Computed values

Crystal	Space group	Case	Method	Remark	Result	experimental value
In2Ag3Au	P-6m2	-	MACE-MPA-0 (machine-learned potential)	-	formation energy -0.1 eV/atom	-
In2Ag	I4/mmm	-	PBE	-	density of states within about 0.2 eV of the Fermi level 0.435 states/eV per atom; mean Fermi velocity 11.46 10⁵ m/s	-
Hg5S4Te	I-4m2	-	Stillinger-Weber (force field)	-	volume 27 Å³/atom	-
Pb2Co3	R-3m	-	PET-OMat-S (machine-learned potential)	-	shear modulus (Hill average) 25.96 GPa; Young's modulus (Hill average) 68.97 GPa; elastic constant C11 115.1 GPa; elastic constant C12 65.67 GPa; elastic constant C13 41.20 GPa; elastic constant C33 89.40 GPa	-
HfTi2VO8	P2	+1.6% biaxial strain in the (010) plane, other dimensions held	PBEsol	-	magnetic moment 0.1 μB/atom	-
Al2Ni9Nb	P4/mmm	uniaxial strain ∥ [100]: -1.5%	optB88-vdW	-	energy relative to the unstrained cell 1.357 meV/atom; uniaxial stress, positive in tension -2.622 GPa	-
AlGa3O6	Cm	under an applied pressure of 2 GPa	HSE06@PBE	-	calculated band gap 4.3 eV	Al0.5Ga1.5O3 (alloy, monoclinic beta, C2/m): band gap = 5.15 eV (film, XPS energy loss onset)
Zr3CN2	C2/m	56% unlike-species pairs, C2/m ordering	LDA	doubtful: it includes the strain energy of another functional's geometry	formation energy -1.8 eV/atom	-
CoSO4	Cmcm	-	r2SCAN	-	calculated band gap 1.6 eV	-
LiRbF2	C2/c	uniaxial strain ∥ [100]: +1%	PBEsol	-	lattice constant a 5.845 Å; lattice constant b 11.09 Å; lattice constant c 7.757 Å; density 3.467 g/cm³; mean distance to the nearest neighbour 2.074 Å; shortest distance from Li to its first shell of neighbours 1.812 Å	LiRbF2 (C2/c): a = 5.83, b = 11.16, c = 7.86 Å (diffraction, on the paper's own axes)
Zr2N2O	I4/mmm	-	PBEsol	doubtful	hole mass (harmonic mean over directions) 0.655 m_e	-
B4Ge	R-3m	-	PET-OMat-S (machine-learned potential)	-	shear modulus (Hill average) 106.4 GPa; Young's modulus (Hill average) 252.5 GPa; elastic constant C11 310.6 GPa; elastic constant C12 100.4 GPa; elastic constant C13 22.17 GPa; elastic constant C33 306.4 GPa	-